formula; symmetry; system; observed; functional; remark; result
tetragonal AgGaGeS4 (silver gallium germanium sulfide); I-4; -; -; SOGGA; -; hole mass (harmonic mean over directions) 1.402 m_e
orthorhombic TaZr2Mn; Immm; -; -; DFT (r2SCAN); -; lowest optical phonon at the zone centre (negative if imaginary) 84.67 cm⁻¹
cubic HfAg2In; F-43m; -; -; DFT (PBEsol); without LO-TO splitting; top optical phonon 158 cm⁻¹
Mg2ScNbO6; C2/m; -; -; r2SCAN+D3(BJ); -; calculated band gap 3.06 eV
Ba2AlTaO6; Fm-3m; -; -; r2SCAN+D3(BJ)-ATM; without LO-TO splitting; top optical phonon 787 cm⁻¹
tetragonal Sr2ZnTe2F2; P-4m2; (100) biaxial strain, ε = +3.6%; -; TM; -; mean in-plane stress, positive in tension 3.416 GPa
CsPbBr3; I4/mcm; -0.8% biaxial strain in the (110) plane; -; hybrid DFT (HSE06); -; calculated band gap 2.47 eV
monoclinic Cs2Na2MgZnO4; C2; -; -; r2SCAN-L; -; energy of mixing from CsNaZnO2 and CsNaMgO2 in the C2/c structure -2.886 meV/atom
monoclinic Sr4Te2BrCl3; Cm; -; -; HSE06+D3(BJ); doubtful; hole mass (harmonic mean over directions) 0.752 m_e
tetragonal Co5NiAl2; I4/mmm; -; -; PET-OMat-S (machine-learned potential); -; bulk modulus 170 GPa
cubic Sr2ZrPdO6; Fm-3m; -; -; r2SCAN+D3(BJ); -; highest zone-centre vibration of the computed cell 836.5 cm⁻¹
trigonal MgZn3Se2Te2; P3m1; P = 2 GPa; -; r2SCAN0; -; calculated band gap 2.76 eV
tetragonal MgGa2SiSb4; I-42m; -; -; DFT (LDA); doubtful: it includes the strain energy of another functional's geometry; energy of formation -0.06 eV per atom
TaCoSi; F-43m; -; -; DFT (r2SCAN); doubtful; hole mass (harmonic mean over directions) 1.145 m_e
TaPSe; Immm; -; -; DFT (PBEsol); without LO-TO splitting; top optical phonon 370 cm⁻¹
MnPtO4; I41md; -; -; AM05; -; "density of states within about 0.4 eV of the Fermi level 0.408 states/eV per atom; largest spin moment on one atom 2.405 μB"
cubic K2VMnF6; Fm-3m; -; -; DFT (PBEsol); -; "Poisson's ratio (Hill average) 0.336; longitudinal speed of sound in a polycrystal 5.645 km/s; transverse speed of sound in a polycrystal 2.809 km/s; elastic Debye temperature 387.5 K"
hexagonal InFeO3; P63/mmc; at 12 GPa; -; DFT (r2SCAN); not the ground state; "density of states within about 0.2 eV of the Fermi level 0.182 states/eV per atom; spin polarisation near the Fermi level 59.12 %; largest spin moment on one atom 3.957 μB"
trigonal ScIn2N3; P-3m1; (0001) biaxial strain, ε = -1.5%; -; DFT (r2SCAN); -; "lattice constant a 3.226 Å; lattice constant c 7.987 Å; density 7.304 g/cm³; mean distance to the nearest neighbour 2.278 Å; shortest distance from Sc to its first shell of neighbours 2.247 Å; longest distance from Sc to its first shell of neighbours 2.247 Å"
tetragonal ScZrTi2As2; I4mm; -; -; DFT (r2SCAN); -; lowest optical phonon at the zone centre (negative if imaginary) 132.2 cm⁻¹
Ta2W4Mo; R-3m; -; -; DFT (r2SCAN); -; "lattice constant a 4.509 Å; lattice constant c 19.52 Å; density 17.30 g/cm³; mean distance to the nearest neighbour 2.730 Å"
trigonal InSnS3; P-31m; -; -; DFT (LDA); -; volume 23.5 Å³ per atom
trigonal YSc3In2N6; P3m1; (10-10) biaxial strain, ε = +3%; -; DFT (PBEsol); -; "energy relative to the unstrained cell 25.89 meV/atom; mean in-plane stress, positive in tension 10.78 GPa"
trigonal Rh3P3I5Cl; P31m; -; -; PET-MAD-S 1.6+D3(BJ) (machine-learned potential); -; volume 24.9 Å³ per atom
orthorhombic SrZnInGa2; Imm2; -; -; DFT (r2SCAN); -; resistivity at 300 K 14.9 μΩ cm
tetragonal LaNiP; I41md; -; -; DFT (PBEsol); without LO-TO splitting; top optical phonon 325 cm⁻¹
tetragonal KAlSiO4; I-4; -; -; RS-DDH; -; calculated band gap 8.84 eV
cubic Au3PS4; P-43m; -; -; DFT (PBEsol); -; energy of formation 0.05 eV per atom
monoclinic Sr2ZrTiO6; C2/m; (001) biaxial strain, ε = +0.8%; -; rigid-ion Morse (force field); -; volume 13.2 Å³ per atom
B2 NiAl; Pm-3m; +3% shear strain between [110] and [001]; -; DFT (r2SCAN); without LO-TO splitting; top optical phonon 330 cm⁻¹
face-centered cubic aluminium; -; -1.2% strain applied along the [111] axis; unstrained Al (Fm-3m): resistivity = 2.65 μΩ cm (bulk metal), resistivity = 2.82 μΩ cm (300 K), electron–phonon coupling constant = 0.38 (by McMillan's formula, inverted McMillan formula from Tc and the Debye temperature); DFT (r2SCAN); -; "resistivity from phonons at 300 K (in the basal plane) 2.100 μΩ cm; resistivity from phonons at 300 K (along c) 2.180 μΩ cm; electron-phonon coupling constant λ 0.375; electrons' mean free path at 300 K 27.23 nm"
cobalt triantimonide skutterudite; -; -; highest zone-centre phonon = 275 cm⁻¹ (skutterudite, infrared-active Fu mode, far-infrared reflection); DFT (r2SCAN); without LO-TO splitting; top optical phonon 268 cm⁻¹